When NaInSe2 (space group R-3m) (under biaxial strain of -1.2% in the (0001) plane) is calculated with GGA-PBEsol, the G_VRH is 26.64 GPa, the E_VRH is 66.90 GPa, the elastic stiffness coefficient c11 is 96.30 GPa, the elastic stiffness coefficient c12 is 32.50 GPa and the elastic stiffness coefficient c13 is 24.04 GPa. When rock-salt SnTe (space group Fm-3m) is calculated with GGA-PBEsol, the G_VRH is 31.34 GPa, the E_VRH is 77.32 GPa, the elastic stiffness coefficient c11 is 139.9 GPa, the elastic stiffness coefficient c12 is 2.63 GPa, the elastic stiffness coefficient c44 is 17.39 GPa and the VRH Poisson's ratio is 0.234. Measurements on it find a shear modulus of 19.7 GPa (ultrasonic pulse echo), a Young's modulus of 51.2 GPa (ultrasonic pulse echo), a C11 of 112.5 GPa (298 K), a C12 of 2.1 GPa (cubic, 293 K), a C44 of 9.69 GPa (298 K) and a Poisson's ratio of 0.267 (isotropic average of measured elastic constants). We ran PET-OMat-S (machine-learned potential) on LaCu2 (space group P6/mmm) and found that its G_VRH is 14.61 GPa, its E_VRH is 40.87 GPa, its elastic stiffness coefficient c11 is 103.9 GPa, its elastic stiffness coefficient c12 is 82.65 GPa, its elastic stiffness coefficient c13 is 46.19 GPa and its elastic stiffness coefficient c33 is 76.29 GPa. When ordered Sc0.5Al0.5N (space group P4/mmm) is calculated with DFT-LDA, the G_VRH is 187.0 GPa, the E_VRH is 445.7 GPa, the maximum zone-centre vibrational frequency of the computational cell is 647.2 1/cm, the enthalpy of mixing ΔH_mix from the Fm-3m end members ScN and AlN is 195.4 meV atom⁻¹, the VRH Poisson's ratio is 0.192 and the polycrystalline longitudinal sound velocity is 10.72 km/s. When B1 HfN is calculated with PET-OMAD-S (machine-learned potential), the G_VRH is 159.6 GPa, the E_VRH is 398.4 GPa, the elastic stiffness coefficient c11 is 582.4 GPa, the elastic stiffness coefficient c12 is 104.3 GPa, the elastic stiffness coefficient c44 is 121.1 GPa and the maximum zone-centre vibrational frequency of the computational cell is 518.1 1/cm. In experiments on it, the shear modulus is 174 GPa (rock salt), the Young's modulus is 530 GPa (fcc), the C11 is 679 GPa (295 K, neutron scattering), the C12 is 119 GPa (rock salt) and the C44 is 150 GPa (295 K, neutron scattering). We ran GGA-PBEsol on chalcopyrite CuAlS2 (lattice parameters set to CuGaS2 values) and found that its G_VRH is 36.17 GPa, its E_VRH is 95.29 GPa, its elastic stiffness coefficient c11 is 116.8 GPa, its elastic stiffness coefficient c12 is 70.37 GPa and its elastic stiffness coefficient c13 is 72.69 GPa. When α-cristobalite SiO2 (at a pressure of 6 GPa) is calculated with GGA-PBEsol, the G_VRH is 40.51 GPa, the E_VRH is 93.25 GPa, the elastic stiffness coefficient c11 is 95.03 GPa, the elastic stiffness coefficient c12 is 25.50 GPa and the elastic stiffness coefficient c13 is 23.75 GPa. Measurements on SiO2 (P41212) at ambient pressure find a C12 of 3.8 GPa (single crystal, Brillouin scattering) and a C13 of -4.4 GPa (single crystal, Brillouin scattering). Measurements on SiO2 (P43212) at ambient pressure find a Young's modulus of 65.2 GPa (Hill average of Brillouin-scattering elastic constants) and a C11 of 59.4 GPa (Brillouin scattering). Measurements on SiO2 (α-cristobalite, P41212) at ambient pressure find a shear modulus of 39.1 GPa (298 K, Voigt-Reuss-Hill average). When ordered Rb0.75K0.25F (space group Pm-3m) is calculated with GGA-PBEsol, the G_VRH is 15.20 GPa, the E_VRH is 39.04 GPa, the maximum zone-centre vibrational frequency of the computational cell is 185.8 1/cm, the enthalpy of mixing ΔH_mix from the Fm-3m end members KF and RbF is 8.545 meV atom⁻¹, the VRH Poisson's ratio is 0.284 and the polycrystalline longitudinal sound velocity is 3.727 km/s. When hexagonal La2O3 (space group P-3m1) is calculated with PET-OMAD-S (machine-learned potential) (remark: doubtful: it relaxed to a cell whose proportions differ from the given one's by over 8%), the G_VRH is 94.07 GPa, the E_VRH is 233.0 GPa, the elastic stiffness coefficient c11 is 346.2 GPa, the elastic stiffness coefficient c12 is 68.61 GPa, the elastic stiffness coefficient c13 is 92.08 GPa and the elastic stiffness coefficient c33 is 184.7 GPa. We ran PET-OMat-S (machine-learned potential) on Li2CuPb (space group F-43m) (lattice parameters set to Li2CuSn values) and found that its G_VRH is 28.60 GPa, its E_VRH is 74.42 GPa, its elastic stiffness coefficient c11 is 78.56 GPa, its elastic stiffness coefficient c12 is 54.11 GPa, its elastic stiffness coefficient c44 is 49.94 GPa and its VRH Poisson's ratio is 0.301. We ran PET-OMat-S (machine-learned potential) on SrMgGe (space group P-6m2) and found that its G_VRH is 17.97 GPa, its E_VRH is 45.38 GPa, its elastic stiffness coefficient c11 is 78.40 GPa, its elastic stiffness coefficient c12 is 26.03 GPa, its elastic stiffness coefficient c13 is 22.61 GPa and its elastic stiffness coefficient c33 is 28.15 GPa. When ordered Si0.5Sn0.5 (space group P-6m2) is calculated with PET-OMAD-S (machine-learned potential), the G_VRH is 29.71 GPa, the E_VRH is 75.97 GPa, the elastic stiffness coefficient c11 is 98.03 GPa, the elastic stiffness coefficient c12 is 43.09 GPa, the elastic stiffness coefficient c13 is 28.14 GPa and the elastic stiffness coefficient c33 is 119.2 GPa. We ran SevenNet-l3i5 (machine-learned potential) on WVN (space group R3m) and found that its G_VRH is 39.14 GPa, its E_VRH is 111.8 GPa, its elastic stiffness coefficient c11 is 363.2 GPa, its elastic stiffness coefficient c12 is 261.5 GPa, its elastic stiffness coefficient c13 is 198.5 GPa and its elastic stiffness coefficient c33 is 320.3 GPa. We ran GGA-PBEsol on CdZnSSe (space group R3m) and found that its G_VRH is 21.50 GPa, its E_VRH is 57.70 GPa, its elastic stiffness coefficient c11 is 90.16 GPa, its elastic stiffness coefficient c12 is 42.23 GPa and its elastic stiffness coefficient c13 is 42.71 GPa. We ran PET-OMAD-S (machine-learned potential) on B2 YAg and found that its G_VRH is 27.64 GPa, its E_VRH is 72.98 GPa, its elastic stiffness coefficient c11 is 92.86 GPa, its elastic stiffness coefficient c12 is 55.16 GPa, its elastic stiffness coefficient c44 is 35.72 GPa and its maximum zone-centre vibrational frequency of the computational cell is 155.8 1/cm. In the lab, it shows a C11 of 102.4 GPa (300 K, experiment quoted from Morris et al. 2004), a C12 of 54 GPa (300 K, experiment quoted from Morris et al. 2004) and a C44 of 37.2 GPa (300 K, experiment quoted from Morris et al. 2004). We ran GGA-PBEsol on ordered Sc0.75Al0.25N (space group I4/mmm) (under biaxial strain of +0.5% in the (001) plane) and found that its G_VRH is 162.4 GPa, its E_VRH is 388.4 GPa, its elastic stiffness coefficient c11 is 384.4 GPa, its elastic stiffness coefficient c12 is 106.6 GPa and its elastic stiffness coefficient c13 is 124.9 GPa.